DFT results

crystal & space group & case & method & result & experiment \\
\hline
3R-WS2 & R3m & pressurized to 1 GPa & r2SCAN+D3(BJ) & unit-cell edge length a 3.163 Å; c 18.27 Å; ρ 7.803 g/cm^3; average nearest-neighbour interatomic distance 2.402 Å; shortest S nearest-neighbour distance 2.402 Å; longest center-to-vertex distance in the S coordination polyhedron 2.402 Å & WS2 (3R, R3m) at ambient pressure: density 7.73 g/cm³; WS2 (R3m) at ambient pressure: a = 3.158, c = 18.49 Å (diffraction) \\
ordered Sc0.2Ga0.4Al0.4N & R3m & ε_biax = +1% in the (0001) plane & HSE & unit-cell edge length a 3.221 Å; c 39.19 Å; ρ 4.362 g/cm^3; average nearest-neighbour interatomic distance 1.936 Å; shortest N nearest-neighbour distance 1.886 Å; longest center-to-vertex distance in the N coordination polyhedron 2.123 Å & - \\
ordered Ga0.2Al0.8As & Cm & - & r²SCAN & unit-cell edge length a 13.31 Å; length of lattice vector b 4.017 Å; c 9.830 Å; ρ 4.011 g/cm^3; average nearest-neighbour interatomic distance 2.457 Å; conventional unit-cell parameter β 119.5 ° & - \\
SnGe3C2 & P3m1 & -1.6% biaxial strain in the (0001) plane & r²SCAN & unit-cell edge length a 3.552 Å; c 9.086 Å; ρ 6.032 g/cm^3; average nearest-neighbour interatomic distance 2.040 Å; shortest Sn nearest-neighbour distance 2.191 Å; longest center-to-vertex distance in the Sn coordination polyhedron 2.191 Å & - \\
ordered Mg0.5Zn0.5SnAs2 & I-4 & - & r²SCAN & unit-cell edge length a 5.965 Å; c 11.90 Å; ρ 4.917 g/cm^3; average nearest-neighbour interatomic distance 2.532 Å; shortest Zn nearest-neighbour distance 2.482 Å; longest center-to-vertex distance in the Zn coordination polyhedron 2.482 Å & - \\
ordered Ga0.75Al0.25P & R3m & - & GGA-PBEsol & unit-cell edge length a 3.850 Å; c 37.72 Å; ρ 3.705 g/cm^3; average nearest-neighbour interatomic distance 2.356 Å; shortest Al nearest-neighbour distance 2.358 Å; longest center-to-vertex distance in the Al coordination polyhedron 2.364 Å & - \\
Sn2GeSe3 & P3m1 & +1.6% biaxial strain in the (11-20) plane & GGA-PBEsol & unit-cell edge length a 4.148 Å; c 10.31 Å; ρ 5.992 g/cm^3; average nearest-neighbour interatomic distance 2.822 Å; shortest Ge nearest-neighbour distance 2.725 Å; longest center-to-vertex distance in the Ge coordination polyhedron 3.028 Å & - \\
MgZn5SSe5 & Pm & - & r²SCAN & unit-cell edge length a 6.946 Å; length of lattice vector b 4.001 Å; c 9.813 Å; ρ 4.737 g/cm^3; average nearest-neighbour interatomic distance 2.426 Å; conventional unit-cell parameter β 90.06 ° & - \\
Mg3Zn3Se4Te2 & P3m1 & - & r²SCAN & unit-cell edge length a 4.220 Å; c 20.67 Å; ρ 4.376 g/cm^3; average nearest-neighbour interatomic distance 2.524 Å & - \\
Rb2LiIrCl6 & I4/m & - & GGA-PBEsol & unit-cell edge length a 6.928 Å; c 9.837 Å; ρ 4.100 g/cm^3; average nearest-neighbour interatomic distance 2.577 Å & - \\
LiZn2GaAl & I-4m2 & - & r²SCAN & unit-cell edge length a 3.802 Å; c 12.00 Å; ρ 4.487 g/cm^3; average nearest-neighbour interatomic distance 2.593 Å & - \\
ordered Hg0.25Cd0.75O & Pmmm & - & r²SCAN & unit-cell edge length a 3.361 Å; length of lattice vector b 4.723 Å; c 6.739 Å; ρ 9.344 g/cm^3; average nearest-neighbour interatomic distance 2.348 Å; shortest Hg nearest-neighbour distance 2.361 Å & - \\
ZrPt2SSe5 & P3m1 & +2.25% uniaxial strain along [0001] & r2SCAN+D3(BJ) & unit-cell edge length a 3.700 Å; c 16.91 Å; ρ 7.521 g/cm^3; average nearest-neighbour interatomic distance 2.546 Å; shortest S nearest-neighbour distance 2.435 Å; longest center-to-vertex distance in the S coordination polyhedron 2.435 Å & - \\
Y2AgSn & P4/mmm & - & r²SCAN & unit-cell edge length a 5.046 Å; c 3.979 Å; ρ 6.627 g/cm^3; average nearest-neighbour interatomic distance 3.213 Å & - \\
ordered Mg0.5Cd0.5S & P-4m2 & - & r²SCAN & unit-cell edge length a 4.086 Å; c 5.739 Å; ρ 3.481 g/cm^3; average nearest-neighbour interatomic distance 2.474 Å; shortest Mg nearest-neighbour distance 2.450 Å; longest center-to-vertex distance in the Mg coordination polyhedron 2.450 Å & - \\
AuS & C2/m & -0.75% biaxial strain in the (100) plane & HSE06+D3 & unit-cell edge length a 8.484 Å; length of lattice vector b 3.474 Å; c 6.259 Å; ρ 8.451 g/cm^3; average nearest-neighbour interatomic distance 2.306 Å; shortest Au nearest-neighbour distance 2.292 Å & - \\
ordered CsK0.5Rb0.5PtC2 & Cm & ε_biax = -3% in the (010) plane & HSE & unit-cell edge length a 13.75 Å; length of lattice vector b 5.667 Å; c 9.301 Å; ρ 5.155 g/cm^3; average nearest-neighbour interatomic distance 2.147 Å; shortest Rb nearest-neighbour distance 3.250 Å & - \\
AcZn2VN4 & I-42m & -2% strain applied along the [001] axis & r²SCAN & unit-cell edge length a 5.402 Å; c 7.202 Å; ρ 7.345 g/cm^3; average nearest-neighbour interatomic distance 1.982 Å; shortest Zn nearest-neighbour distance 2.090 Å; longest center-to-vertex distance in the Zn coordination polyhedron 2.090 Å & - \\
Ga2AlPSb2 & Imm2 & - & r²SCAN & unit-cell edge length a 4.177 Å; length of lattice vector b 12.54 Å; c 5.907 Å; ρ 4.732 g/cm^3; average nearest-neighbour interatomic distance 2.469 Å & - \\
BeZnGe2As4 & I-4 & - & HSE & unit-cell edge length a 5.539 Å; c 11.06 Å; ρ 5.083 g/cm^3; average nearest-neighbour interatomic distance 2.337 Å; shortest As nearest-neighbour distance 2.275 Å; longest center-to-vertex distance in the As coordination polyhedron 2.451 Å & - \\
BaCaBeSb2 & Cmc21 & pressurized to 1.5 GPa & r²SCAN & unit-cell edge length a 4.520 Å; length of lattice vector b 17.81 Å; c 7.234 Å; ρ 4.905 g/cm^3; average nearest-neighbour interatomic distance 2.886 Å; shortest Be nearest-neighbour distance 2.641 Å & - \\
NaMgAsO4 & I-4 & at 10 GPa & r²SCAN & unit-cell edge length a 5.177 Å; c 6.635 Å; ρ 3.477 g/cm^3; average nearest-neighbour interatomic distance 1.782 Å; shortest Na nearest-neighbour distance 2.183 Å; longest center-to-vertex distance in the Na coordination polyhedron 2.183 Å & - \\
D022 NbPd3 & I4/mmm & - & r²SCAN & unit-cell edge length a 3.901 Å; c 8.027 Å; ρ 11.21 g/cm^3; average nearest-neighbour interatomic distance 2.758 Å; shortest Pd nearest-neighbour distance 2.758 Å; longest center-to-vertex distance in the Pd coordination polyhedron 2.798 Å & a = 3.895, c = 7.913 Å (diffraction) \\
Mo2P3 & P-6m2 & - & r²SCAN & unit-cell edge length a 3.311 Å; c 8.203 Å; ρ 6.073 g/cm^3; average nearest-neighbour interatomic distance 2.323 Å; shortest Mo nearest-neighbour distance 2.403 Å; longest center-to-vertex distance in the Mo coordination polyhedron 2.467 Å & - \\
alpha-MgSO4 & - & - & r²SCAN & unit-cell edge length a 5.171 Å; length of lattice vector b 7.874 Å; c 6.426 Å; ρ 3.055 g/cm^3; average nearest-neighbour interatomic distance 1.558 Å & a = 5.175, b = 7.876, c = 6.495 Å (300 K, neutron powder diffraction, on the paper's own axes), density 2.93 g/cm³ \\
Ta3Nb2W & Cmmm & - & r²SCAN & unit-cell edge length a 4.641 Å; length of lattice vector b 13.95 Å; c 3.262 Å; ρ 14.35 g/cm^3; average nearest-neighbour interatomic distance 2.812 Å & - \\
orthorhombic LaYO3 & Pnma & +1.2% biaxial strain in the (001) plane & r²SCAN & unit-cell edge length a 6.162 Å; length of lattice vector b 8.629 Å; c 5.823 Å; ρ 5.917 g/cm^3; average nearest-neighbour interatomic distance 2.283 Å; shortest Y nearest-neighbour distance 2.244 Å & LaYO3 (orthorhombic perovskite, Pnma): a = 5.89, b = 6.086, c = 8.511 Å (Pbnm setting, on the paper's own axes) \\
PbAt2 & P63mc & -1.2% strain applied along the [11-20] axis & r2SCAN+rVV10 & unit-cell edge length a 4.607 Å; c 14.59 Å; ρ 7.829 g/cm^3; average nearest-neighbour interatomic distance 3.309 Å; shortest Pb nearest-neighbour distance 3.308 Å; longest center-to-vertex distance in the Pb coordination polyhedron 3.313 Å & - \\
ZrSe2Br2 & C2/m & ε_biax = -1.2% in the (001) plane & HSE06+D3 & unit-cell edge length a 6.703 Å; length of lattice vector b 12.28 Å; c 7.285 Å; ρ 4.864 g/cm^3; average nearest-neighbour interatomic distance 2.545 Å; shortest Zr nearest-neighbour distance 2.703 Å & - \\
CuGeP2 & I-42d & - & r²SCAN & unit-cell edge length a 5.324 Å; c 10.49 Å; ρ 4.427 g/cm^3; average nearest-neighbour interatomic distance 2.272 Å & - \\
Li3Tl2Br5 & C2/m & ε_biax = +1% in the (001) plane & r²SCAN & unit-cell edge length a 14.77 Å; length of lattice vector b 4.261 Å; c 10.10 Å; ρ 4.894 g/cm^3; average nearest-neighbour interatomic distance 2.707 Å; shortest Br nearest-neighbour distance 2.511 Å & - \\
zincblende MgTe & - & - & r²SCAN & unit-cell edge length a 6.463 Å; ρ 3.737 g/cm^3; average nearest-neighbour interatomic distance 2.799 Å; min. NN distance for Mg 2.799 Å & a = 6.42 Å (zincblende); MgTe (phase not stated): density 3.86 g/cm³ \\